Calculations on a sheet of VPt4S3Se7 [Cm] (2 layers) with r2SCAN+D3(BJ) yield a largest on-site spin moment of 1.377 μ_B, a D(E) averaged from about 0.2 eV below to about 0.2 eV above E_F of 0.120 states/eV per atom and a spin polarisation near the Fermi level of 48.99 %. With r²SCAN, we obtain for the (1 0 0) surface plane of tetragonal MgAgCu [P4/nmm, #129] (7.6 Å film) a D(E) averaged from about 0.2 eV below to about 0.2 eV above E_F of 0.325 states/eV per atom. Calculations on LuScMnFe3C4 [C2] with PBEsol yield a ΔE_f of -0.39 eV per atom. Calculations on the (11-20) surface of Co2AgAl4 [R-3m] (4.2 Å film) with PBEsol+DMFT yield a largest screened d-shell local moment in the paramagnetic phase of 0.838 μ_B, a maximum equal-time d-shell moment of 1.532 μ_B and a quasiparticle mass renormalisation of 2.323. With optB88-vdW, we obtain for Ti2PdS6 [P-1] (remark: doubtful) a directionally averaged hole effective mass (harmonic mean) of 1.040 m₀. With LDA, we obtain for the (110) surface of BaSrTe2 [P4/mmm] (6.8 Å film) an E_vac − E_VBM of 4.65 eV. Calculations on a Mo dopant on a Pt site (next to 3 Pt and 3 Te) in mitrofanovite Pt3Te4 (1 in 12) with WC yield a D(E) averaged from about 0.4 eV below to about 0.4 eV above E_F of 0.378 states/eV per atom. With r²SCAN, we obtain for a Cd dopant on an In site in rhombohedral InGa3N4 [R3m, #160] (1 in 4) an energy of substitution of 2.16 eV. With SCAN+rVV10, we obtain for cubic Fe2GaAl [Fm-3m, #225] (remark: doubtful: the cells may be in different spin or electronic states, so their differences needn't come from the stated change) a D(E) averaged from about 0.4 eV below to about 0.4 eV above E_F of 0.993 states/eV per atom, a spin polarisation near the Fermi level of -76.91 % and a largest on-site spin moment of 0.837 μ_B. With r²SCAN, we obtain for the (0 1 0) surface plane of orthorhombic Cs2AgVS4 [Fddd, #70] (7.0 Å film) an E_vac − E_VBM of 4.50 eV. Calculations on a neutral Se vacancy (site 2 of 2) in NbSe2ICl [P-1] (30-atom cell) with rVV10 yield a theoretical widest gap in the density of states around E_F of 0.807 eV and a theoretical occupied-unoccupied gap of 0.807 eV. With HSE06, we obtain for the (11-20) surface plane of rhombohedral Mn3Fe2Co2 [R3m, #160] (4.8 Å film) a D(E) averaged from about 0.2 eV below to about 0.2 eV above E_F of 0.174 states/eV per atom, a spin polarisation near the Fermi level of 32.38 % and a largest on-site spin moment of 4.029 μ_B. With HSE06, we obtain for the (100) surface of Ti2Ta5 [I4/mmm] (4.9 Å film) a theoretical band-gap energy of 0.00 eV. With MS-B86bl, we obtain for the (0 0 1) surface plane of orthorhombic Ca3CrN3 [Cmcm, #63] (12.5 Å film) a largest on-site spin moment of 0.856 μ_B. Calculations on the neutral Mo vacancy (site 3 of 3) in trigonal Mo3SnS6Se2 [P3m1, #156] (36-atom cell, from the pure elements) with r²SCAN (remark: doubtful: it includes the strain energy of another functional's geometry) yield a formation energy E_f of 5.77 eV. Calculations on Ca2PdZn4Si3 [P-4m2] with HSEsol yield a D(E) averaged from about 0.4 eV below to about 0.4 eV above E_F of 0.247 states/eV per atom. With r²SCAN, we obtain for the (010) surface of Hf3TaNb2C6 [C2/m] (4.8 Å film) an E_surf of 3.66 J/m². Calculations on triclinic W2MoCrC3N [P1, #1] with r²SCAN (remark: doubtful: the cells may be in different spin or electronic states, so their differences needn't come from the stated change) yield a volume per atom of 9.8 A^3/atom. With r²SCAN, we obtain for a Co dopant on a Cu site in monoclinic Y3Cu4Si4 [C2/m, #12] (1 in 12) (remark: doubtful) an energy of substitution of 0.19 eV. With RS-DDH, we obtain for Pb substituting for Mo in scheelite-type BaMoO4 [I41/a] (1 in 4) (remark: doubtful) a theoretical widest gap in the density of states around E_F of 3.937 eV. In the lab, undoped BaMoO4 (I41/a) shows a band gap of 4.43 eV (Urbach fit of absorption edge). Calculations on tetragonal molybdenum dioxide with PBEsol yield a net magnetic moment μ of 0.62 μB/atom. Calculations on a Ga dopant on a Zn site in orthorhombic Sr2Ag3Zn [Fmmm, #69] (1 in 6) with r2SCAN+SOC yield a D(E) averaged from about 0.4 eV below to about 0.4 eV above E_F of 0.514 states/eV per atom. Calculations on the (11-20) surface plane of rhombohedral Co3PtPd [R3m, #160] (5.3 Å film) with r²SCAN yield a D(E) averaged from about 0.2 eV below to about 0.2 eV above E_F of 0.786 states/eV per atom, a spin polarisation near the Fermi level of -56.64 % and a largest on-site spin moment of 2.191 μ_B. Calculations on orthorhombic CsCaHClF [Pmmm, #47] with MS0 yield a volume per atom of 24.4 A^3/atom. With HISS, we obtain for V substituting for Hg in β-HgS [F-43m] (1 in 27) a total spin moment per cell of 3 μ_B and a largest on-site spin moment of 1.843 μ_B. Calculations on the (100) surface of Ba2ZnBi2 [Cmc21] (9.7 Å film) with HSE06 yield a theoretical band-gap energy of 0.76 eV. Calculations on a thin (100)-oriented layer of W5Mo4 (about 9 Å thick) with PBEsol yield a vacuum work function of 4.20 eV. Calculations on ScAlN2 [P-4m2] with PET-OMat-S (machine-learned potential) yield a volume per atom of 12.6 A^3/atom. With HSE06, we obtain for the (0 0 1) surface plane of orthorhombic TaIrSi [Pnma, #62] (14.5 Å film) a D(E) averaged from about 0.2 eV below to about 0.2 eV above E_F of 0.457 states/eV per atom. Calculations on the (1 0 0) surface plane of monoclinic Ca2Ti2SnO8 [C2/m, #12] (10.4 Å film) with HSE06 yield a conduction band minimum below the vacuum level of 0.58 eV. Calculations on the neutral Fe vacancy (next to 8 Co) in rhombohedral Fe3Co4 [R-3m, #166] (28-atom cell) with LDA yield a D(E) averaged from about 0.4 eV below to about 0.4 eV above E_F of 1.037 states/eV per atom, a spin polarisation near the Fermi level of -52.36 %, a total spin moment per cell of 54.61 μ_B and a largest on-site spin moment of 2.562 μ_B. With SevenNet-l3i5 (machine-learned potential), we obtain for trigonal GdLa2O3 [P-3m1, #164] (remark: without LO-TO splitting) a maximum zone-center phonon frequency (no LO-TO splitting) of 429 cm⁻¹.